First-principles data

## HfSiO₄ in F4̄3m, +2% equibiaxial strain in (001), other strain components zero
GW (G0W0@LDA) results
calculated energy gap: 7.18 eV
observed: unstrained HfSiO4 (amorphous): band gap = 6.0 eV

## GeBi₄Te₇ in P3̄m1
PBEsol results
calculated energy gap: 0.37 eV
observed: band gap = 0.22 eV (0 K, intrinsic conductivity against temperature)

## Ba2BiTaO6 in I4/m
LDA results
calculated energy gap: 2.57 eV
observed: Ba2BiTaO6 (R-3): band gap = 3.2 eV (film, 40 nm, optical absorption)

## CaZrO3 in P4mm
r2SCAN results
calculated energy gap: 3.99 eV

## Pb₅Ge₃O₈ in Cm
r2SCAN results
calculated energy gap: 0.83 eV

## CaLa3As3S in P-6m2
HSE06 results
calculated energy gap: 1.00 eV

## GeSi₂N₄ in Cc, -1% (001) biaxial strain
HSE06@PBE results
calculated energy gap: 4.85 eV

## GaAlO₃ in R3c
HSE06@PBE results
calculated energy gap: 5.69 eV
observed: GaAlO3 (alloy, R-3c): band gap = 6.45 eV (film, XPS energy-loss onset)

## SnI₂ in C2/m, fixed CoI₂ cell
rVV10 results
calculated energy gap: 0.00 eV
observed: SnI2 (layered 2H-PbI2 type (1T) monolayer, P-3m1): band gap = 2.9 eV (monolayer, film, scanning tunnelling spectroscopy)

## AlBN₂ in Pmc2₁, uniaxially strained by +3% along [100]
GW (G0W0@PBE) results
calculated energy gap: 5.86 eV

## MgNiO₂ in P3m1, fixed FeNiO₂ cell
PBE results
calculated energy gap: 0.68 eV

## PbZrO₃ in Amm2, -0.8% (010) biaxial strain
PBE results
calculated energy gap: 2.64 eV

## NaLaSn₂O₆ in Fm3̄m, at p = 12 GPa
HSE06 results
calculated energy gap: 4.02 eV

## ordered Si₀.₅Ge₀.₅ in P6̄m2, -1.5% equibiaxial strain in (101̄0), other strain components zero
GW (G0W0@PBE) results
calculated energy gap: 0.67 eV
observed: Si0.5Ge0.5 (alloy, amorphous): optical gap = 1.43 eV (film, hydrogenated a-Si,Ge:H, about 50 at.% Ge, magnetron sputtered, Tauc plot)

## Ca₃AsSb in Pm3̄m
PBE0 results
calculated energy gap: 1.65 eV

## CdSnO3 in C2/m
PBE results
calculated energy gap: 0.52 eV
observed: CdSnO3 (Pnma): optical gap = 3.0 eV (at an unstated temperature)

## anatase-type ZrO2 in I41/amd
PBE results
calculated energy gap: 3.90 eV
observed: ZrO2 (phase not stated): band gap = 5.6 eV (nominal reported gap)

## hexagonal diamond (C), +1% (0001) biaxial strain
GW (G0W0@PBE) results
calculated energy gap: 4.56 eV
observed: unstrained C (phase not stated): band gap = 5.4 eV

## TiSnSi2O8 in P3, at 3 GPa
GW (G0W0@PBE) results
calculated energy gap: 6.35 eV

## GeC₅ in P3m1, +2.4% (0001) biaxial strain
HSE06 results
remark: doubtful: the k-points may have missed a band edge, or a crossing of bands
calculated energy gap: 2.36 eV

## CaCd₉Co₂ in P6/mmm
LDA results
calculated energy gap: 0.00 eV

## cubic perovskite ScLaO₃, fixed ScInO₃ cell
HSE06 results
calculated energy gap: 4.21 eV
observed: unstrained ScLaO3 (Pnma): band gap = 6.0 eV (onset of optical conductivity)

## ordered Ba₀.₈Sr₀.₂ZrO₃ in Cmmm
PBEsol results
calculated energy gap: 3.01 eV

## ordered Sn₀.₅Ge₂Si₀.₅N₄ in Pm, uniaxially strained by -0.8% along [100]
PBE+D3(BJ) results
calculated energy gap: 1.98 eV

## In₂PBr in Pmn2₁, uniaxially strained by -1.5% along [100]
HSE06@PBE results
remark: doubtful: the k-points may have missed a band edge, or a crossing of bands
calculated energy gap: 0.71 eV

## anti-CdI2-type Ti₂O in P3̄m1, +1% (0001) biaxial strain
r2SCAN+rVV10 results
calculated energy gap: 0.00 eV

## CuZn₂O₃ in I4̄m2
PBEsol results
calculated energy gap: 0.00 eV

## Y₅LuTa₂O₁₄ in C2/m, fixed LaY₅Ta₂O₁₄ cell
PBEsol results
calculated energy gap: 3.41 eV

## TiReS₄, 2D sheet
PBEsol+SOC results
calculated energy gap: 0.00 eV

## ordered Ge₀.₅Si₂.₅C in Pmm2, -0.5% (001) biaxial strain
GFN1-xTB (tight binding) results
calculated energy gap: 0.25 eV

## GeSi5N8 in Pm
GFN1-xTB (tight binding) results
calculated energy gap: 3.91 eV

## ordered Ga₀.₈₇₅Al₀.₁₂₅P in P4̄m2
PBEsol+D3 results
calculated energy gap: 1.42 eV